crystal & symmetry & system & functional & remark & result & measured \\
\hline
monoclinic Sn$_2$TiSe$_4$Te$_2$ & C2/m & at 4.5 GPa & HSE06+D3(BJ) & - & volume per atom 23 Å3/atom & - \\
Ti2SiGe3 & C2 & - & MACE-MPA-0 (machine-learned potential) & - & volume per atom 16 Å3/atom & - \\
tetragonal PbTa$_2$O$_6$ & P4/mmm & +1.5% uniaxial strain along [001] & r2SCAN meta-GGA & without LO-TO splitting & highest-frequency Γ mode without LO–TO splitting 849 cm^-1 & - \\
hexagonal HfSi$_2$ & P6$_4$22 & - & r2SCAN meta-GGA & - & density of electronic states g(E) within roughly 0.2 eV on either side of the Fermi level 0.328 states/eV per atom & - \\
rhombohedral BaSbO$_3$ & R$\bar{3}$ & -2.25% biaxial strain in the (11-20) plane & HSE06 hybrid DFT & - & unit-cell edge length c 14.29 Å; density 6.897 g/cm^3; average nearest-neighbor distance ⟨d$_{NN}$⟩ 2.164 Å; minimum distance from O to its nearest neighbors 1.980 Å; longest O–neighbour distance in the first coordination sphere 2.251 Å; ε$_{zz}$ (z normal to the (11$\bar{2}$0) plane) 2.017 % & - \\
Pb3MgSe2Te2 & R3m & - & GGA-PBEsol & - & elastic tensor component C$_{13}$ 39.06 GPa; elastic tensor component C$_{33}$ 72.79 GPa; elastic tensor component C$_{44}$ 37.16 GPa; Poisson's ratio (Voigt–Reuss–Hill average) 0.284; polycrystalline longitudinal sound velocity 3.326 km/s; polycrystalline transverse sound velocity 1.826 km/s & - \\
BaZnO2 & P3121 & -3% uniaxial strain along [1-100] & Hartree-Fock & - & E$_{strained}$ − E$_{unstrained}$ 5.394 meV per atom; stress along the uniaxial loading direction (positive for tension) -3.247 GPa & - \\
NaLaLi2Cl6 & R3 & - & r2SCAN+rVV10 & - & direction-averaged hole mass m$_h$ (harmonic mean) 1.669 m0 & - \\
BaN$_{2}$Ti & I-42d & - & M05-2X & - & computed band gap E$_g$ 5.3 eV & - \\
cubic MgTe & F$\bar{4}$3m & - & r2SCAN meta-GGA & - & energy per atom referenced to the R3m structure 0.34 meV per atom & - \\
orthorhombic BeCd$_2$S$_2$Se & Imm2 & - & PBEsol+D3(BJ) & - & average electron effective mass 0.17 m0 & - \\
monoclinic BaLiBSe$_3$ & C2/m & at 6 GPa & MACE-MPA-0 (machine-learned potential) & - & lowest Γ-point phonon frequency excluding acoustic modes (imaginary reported as negative) 27.84 cm^-1 & - \\
rhombohedral ZrS$_2$ & R$\bar{3}$m & +1% biaxial strain in the (0001) plane & HSE06+D3(BJ) & - & computed minimum direct energy gap 2.111 eV; E$_{strained}$ − E$_{unstrained}$ 2.286 meV per atom; ⟨σ$_∥$⟩ (tension positive) 1.678 GPa & - \\
Mn2SnTe4 & Cmmm & - & AM05 & not the ground state & density of electronic states g(E) within roughly 0.2 eV on either side of the Fermi level 0.384 states/eV per atom; largest single-site spin moment (m$_{max}$) 4.037 Bohr magnetons & - \\
rhombohedral PdNi$_2$Ge$_4$ & R$\bar{3}$m & - & r2SCAN meta-GGA & - & a 3.810 Å; unit-cell edge length c 25.37 Å; density 8.034 g/cm^3; average nearest-neighbor distance ⟨d$_{NN}$⟩ 2.428 Å; minimum distance from Ge to its nearest neighbors 2.366 Å; longest Ge–neighbour distance in the first coordination sphere 2.987 Å & - \\
tetragonal Ta$_5$W$_3$ & P4/mmm & - & HSE12 & - & volume per atom 17 Å3/atom & - \\
H2AlBr5 & P1 & - & r2SCAN+D3(BJ) & - & lowest Γ-point phonon frequency excluding acoustic modes (imaginary reported as negative) 31.40 cm^-1 & - \\
triclinic MoN$_2$F$_4$ & P$\bar{1}$ & at 1 GPa & rVV10 & - & lowest Γ-point phonon frequency excluding acoustic modes (imaginary reported as negative) 31.84 cm^-1 & - \\
KNaSbH & P3m1 & - & PET-OMAD-S (machine-learned potential) & - & volume per atom 28 Å3/atom & - \\
GaS & Pnnm & - & AM05 & - & computed minimum direct energy gap 2.065 eV & GaS (P63/mmc): smallest direct gap 2.83 eV (single crystal, 298 K, E0 reflection peak at zone centre, possibly excitonic, same for both polarizations) \\
orthorhombic NbMoB$_2$ & Amm2 & - & optB88-vdW & - & density of electronic states g(E) within roughly 0.2 eV on either side of the Fermi level 0.403 states/eV per atom; mean Fermi velocity ⟨v$_F$⟩ 5.317 10⁵ m/s & - \\
rhombohedral Cs$_3$Na$_3$As$_2$ & R$\bar{3}$m & - & r2SCAN+SOC & - & formation energy per atom -0.5 eV/atom & - \\
rhombohedral RbGaC$_2$O$_6$ & R$\bar{3}$ & on the lattice of RbAlC2O6 & r2SCAN meta-GGA & - & average nearest-neighbor distance ⟨d$_{NN}$⟩ 1.500 Å; Ga-site bond length averaged over the 6 nearest neighbours 1.958 Å & - \\
In₂RbKAs₂O & No. 8 & strained +1.5% in shear between [010] and [100] & HSE06 hybrid DFT & without LO-TO splitting & highest-frequency Γ mode without LO–TO splitting 591 cm^-1 & - \\
monoclinic CO$_2$ & C2 & -3% biaxial strain in the (001) plane & GGA-PBEsol & - & computed minimum direct energy gap 7.914 eV & - \\
trigonal SrAlGaGe$_2$O$_8$ & P3 & - & r2SCAN meta-GGA & - & density 3.925 g/cm^3; average nearest-neighbor distance ⟨d$_{NN}$⟩ 1.800 Å; a 5.346 Å; unit-cell edge length c 7.822 Å; mean interatomic distance between aluminum and its 4 nearest neighbouring atoms 1.757 Å; mean interatomic distance between gallium and its 4 nearest neighbouring atoms 1.826 Å & - \\
AgAu3Br3I & Cm & - & PET-OMat-S (machine-learned potential) & without LO-TO splitting & highest-frequency Γ mode without LO–TO splitting 223 cm^-1 & - \\
MoSi2-type Au$_2$Al & - & +2% biaxial strain in the (110) plane & r2SCAN meta-GGA & - & ε$_{zz}$ (z normal to the (110) plane) -2.564 % & - \\
rhombohedral Hf$_2$ZrN$_2$ & R3m & - & GGA-PBEsol & - & in-plane ρ$_0$ × λ (⊥ c) 18.67 10⁻¹⁶ Ω m²; ρλ figure of merit for c-axis transport 11.68 10⁻¹⁶ Ω m²; Poisson's ratio (Voigt–Reuss–Hill average) 0.400; polycrystalline longitudinal sound velocity 4.760 km/s; polycrystalline transverse sound velocity 1.943 km/s; Debye temperature from elastic constants 272.7 K & - \\
orthorhombic Rb$_2$PdO$_2$ & Immm & - & HSE06 hybrid DFT & - & computed minimum direct energy gap 3.216 eV & - \\
tetragonal NiCu$_4$ & I4/m & -2.4% biaxial strain in the (001) plane & EAM (force field) & - & volume per atom 12 Å3/atom & - \\
tetragonal NbAs & I4$_1$md & -1% biaxial strain in the (110) plane & r2SCAN+rVV10 & - & volume per atom 17 Å3/atom & unstrained NbAs (I41md): volume 17.39 Å³/atom (diffraction) \\